DFT results

We ran r2SCAN shifted to the HSE06 gap on NaLiPtF₆ [#163] and found that its refractive index at long wavelengths is 1.60, its electronic permittivity is 2.54, its refractive index at 589 nm is 1.61, its birefringence at long wavelengths is 0.022, its birefringence at 589 nm is 0.023 and its Abbe number is 45.
When V₂NiPd₉ [#123] is calculated with r²SCAN, the plasma frequency is 3.07 eV, the rms Fermi velocity is 2.11 ×10⁵ m/s, the resistivity times mean free path is 12.5 ×10⁻¹⁶ Ω m², the lowest plasma frequency is 2.21 eV, the highest plasma frequency is 3.41 eV and the resistivity times mean free path along best axis is 10.4 ×10⁻¹⁶ Ω m².
When Na₅P₃O₁₀·6H₂O [#2] is calculated with r2SCAN+rVV10 shifted to the HSE06 gap, the onset of direct absorption at 1 per μm is 7.40 eV, the theoretical onset above band gap is 0.96 eV, the onset of direct absorption at 10 per μm is 8.63 eV, the direct absorption at 589 nm is 0.00 per μm and the efficiency of an ideal solar cell 0.5 μm thick by direct absorption is 0.0 %.
When Cs₂Sc₂US₆ [#12] is calculated with r2SCAN+rVV10 shifted to the HSE06 gap, the refractive index at 589 nm (perpendicular to the ab plane) is 2.09, the refractive index at 589 nm (at 23° from a) is 2.28 and the refractive index at 589 nm (at 23° from b) is 2.30.
We ran r²SCAN on Ca2MnZn3Ge4 [P-4m2] and found that its resistivity times mean free path along worst axis is 992 ×10⁻¹⁶ Ω m².
When C16H14N4 [P21/c] is calculated with r2SCAN+rVV10, the mean Bader charge (C) is 0.10 e, the mean Bader charge (H) is 0.06 e and the mean Bader charge (N) is -0.63 e.
When CaPd₆Ag₅ [#71] is calculated with r²SCAN, the formation energy is -0.20 eV per atom.
We ran GW (G0W0 from r2SCAN) on ZnV₂O₆ (zinc metavanadate) [#60] and found that its theoretical band gap is 3.43 eV. Experimentally, ZnV2O6 (C2/m) has a band gap of 2.09 eV (powder, diffuse reflectance).
When InMo₃Se₃ [#176] is calculated with r²SCAN, the mean Bader charge (In) is 0.69 e, the mean Bader charge (Mo) is 0.64 e and the mean Bader charge (Se) is -0.87 e.
We ran r²SCAN on La4Sn [Imma] and found that its colour CIELAB (L*) is 83, its colour CIELAB (a*) is 0.00, its colour CIELAB (b*) is 3 and its colour CIELAB (C*) is 3.
When AgIr₂S₄ [#227] is calculated with r²SCAN, the states at the Fermi level per eV per atom of its element (Ag 4d) is 0.43, the states at the Fermi level per eV per atom of its element (Ir 5d) is 0.97 and the states at the Fermi level per eV per atom of its element (S 3p) is 0.67.
We ran r2SCAN+rVV10 on CaSn₂S₅ [#59] and found that its electron mass within layers is 0.30 m_e, its electron density of states mass is 0.37 m_e, its effective density of conduction states at 300 K is 5.5e+18 per cm³, its distance to the next conduction band is 0.05 eV, its hole mass is 1.2 m_e and its hole mass within layers is 1.2 m_e.
When ScPdSi [#62] is calculated with r²SCAN, the mean Bader charge (Sc) is 1.62 e, the mean Bader charge (Pd) is -1.19 e and the mean Bader charge (Si) is -0.43 e.
We ran r2SCAN+rVV10 on Ba2ZnBiAs [Cmc21] and found that its permittivity at 633 nm (ε1) is 16 and its permittivity at 633 nm (ε2) is 9.4.
When Mg7Pd2In2 [Immm] is calculated with r²SCAN, the absorption of a small sphere in water (400 to 700 nm) is 11 μm²/μm³ and the absorption of a small sphere in water (700 to 1350 nm) is 4.5 μm²/μm³.
When ZrFe5 [P6/mmm] is calculated with r²SCAN, the site moments (Zr) is -0.62 μB.